Calculated properties

Ta$_6$PdSn [P3, No. 143] was studied in PET-OMAD-S (machine-learned potential), where its lowest zone-center optical phonon frequency (negative if imaginary) equals 68.96 cm⁻¹. CsPbBr$_3$ [Cmcm, No. 63] (-1% strain applied along the [100] axis) was studied in N12, where its strain energy E$_s$ equals 0.337 meV per atom and its uniaxial normal stress (compression negative) equals -0.212 GPa. Within HSE06, hcp Cu [P63/mmc] is found to have a DOS within ~0.2 eV of E$_F$ of 0.245 states/eV per atom, a Fermi velocity averaged over the Fermi surface of 13.39 10⁵ m/s and a structural energy difference ΔE relative to the fcc phase of 10.89 meV per atom. Nb$_2$CN [P$\bar{3}$m1, No. 164] was studied in rev-vdW-DF2, where its DOS within ~0.4 eV of E$_F$ equals 0.401 states/eV per atom. In the lab, unstrained AuIn2 (Fm-3m) shows a volume of 22.91 Å³/atom (diffraction). Within r2SCAN, AuIn2 [Pnma] (+1% biaxial strain in the (010) plane) is found to have a volume per atom of 22.7 Å³ per atom. Within SevenNet-l3i5 (machine-learned potential), VIrCoGa [F$\bar{4}$3m, No. 216] is found to have a lowest zone-center optical phonon frequency (negative if imaginary) of -53.68 cm⁻¹. PbTaNO2 [Imma] (on the lattice of BaTaNO2) was studied in r2SCAN, where its computed band-gap energy equals 1.14 eV. Within PET-OMat-S (machine-learned potential), CoNi$_5$Al [I4mm, No. 107] is found to have a volume per atom of 11.2 Å³ per atom. In the lab, UPt2Ge2 (P4/nmm) shows a = 4.33, c = 9.752 Å (CaBe2Ge2 type). Within PBEsol, UPt2Ge2 [P4/nmm] is found to have an a-axis length of 4.255 Å, a c-axis lattice parameter of 9.971 Å, a ρ of 14.23 g/cm³ and an average nearest-neighbor distance of 2.599 Å. Within evGW0@r2SCAN, Ti$_4$Co$_3$IrP$_4$ [P$\bar{4}$3m, No. 215] is found to have a computed minimum direct energy gap of 1.566 eV and a median photon energy of the optical transitions of 4.098 eV. C6H8N2O2 [P21/c] (at 3 GPa) was studied in HSE06+D3(BJ), where its computed minimum direct energy gap equals 3.221 eV. PdPtSi$_2$ [P4mm, No. 99] (-1% strain applied along the [100] axis) was studied in SOGGA, where its DOS within ~0.2 eV of E$_F$ equals 0.187 states/eV per atom, its Fermi velocity averaged over the Fermi surface equals 7.327 10⁵ m/s, its strain energy E$_s$ equals 0.497 meV per atom and its uniaxial normal stress (compression negative) equals -1.003 GPa. When FeCl2 (R-3m) is measured, the bulk modulus is 35.3 GPa. FeCl$_2$ [R$\bar{3}$m, No. 166] was studied in rev-vdW-DF2, where its bulk modulus equals 28 GPa. Within PBEsol, HfTiRuNi [P4mm, No. 99] is found to have an a-axis length of 3.103 Å, a c-axis lattice parameter of 6.149 Å, a ρ of 10.83 g/cm³ and an average nearest-neighbor distance of 2.644 Å. Within OFR2, Cr$_2$O [Pbcn, No. 60] is found to have a heat of formation of -0.57 eV/atom. PbCd$_6$S$_3$Se$_4$ [R3m, No. 160] was studied in SOGGA (remark: doubtful: it includes the strain energy of another functional's geometry), where its heat of formation equals -0.47 eV/atom.